{"formula": "fluorite-type cobalt disilicide", "case": "+2% axial strain in the [110] direction", "experiment": "unstrained CoSi2 (fluorite, Fm-3m): resistivity 15 μΩ cm (298 K, approximate)", "xc": "r²SCAN", "room-temperature resistivity [uOhm cm]": 9.4}
{"formula": "WVC2", "sg": "P-6m2", "xc": "PBEsol", "room-temperature resistivity [uOhm cm]": 40.7}
{"formula": "B1 zirconium monocarbide", "case": "+3% equibiaxial strain in (001), other strain components zero", "experiment": "unstrained ZrC (Fm-3m): resistivity 70 μΩ cm (298 K)", "xc": "r²SCAN", "room-temperature resistivity [uOhm cm]": 25.4}
{"formula": "NaCl-type lutetium monosulfide", "xc": "PBEsol", "remark": "doubtful", "room-temperature resistivity [uOhm cm]": 21.0}
{"formula": "C15 LaPt2", "xc": "PBEsol", "room-temperature resistivity [uOhm cm]": 27.7}
{"formula": "L12 ZrIr3", "case": "(001)-plane biaxial strain: +1.5%", "xc": "PBEsol", "room-temperature resistivity [uOhm cm]": 10.3}
{"formula": "Os (osmium)", "sg": "P63/mmc", "case": "shear strain of +1.5% between the [0001] and [1-100] directions", "experiment": "unstrained Os (P63/mmc): resistivity 9.1 μΩ cm (273 K)", "xc": "PBEsol", "room-temperature resistivity [uOhm cm]": 7.0}
{"formula": "AlB2-type yttrium diboride", "sg": "P6/mmm", "experiment": "resistivity 39 μΩ cm (300 K)", "xc": "PBEsol", "room-temperature resistivity [uOhm cm]": 12.9}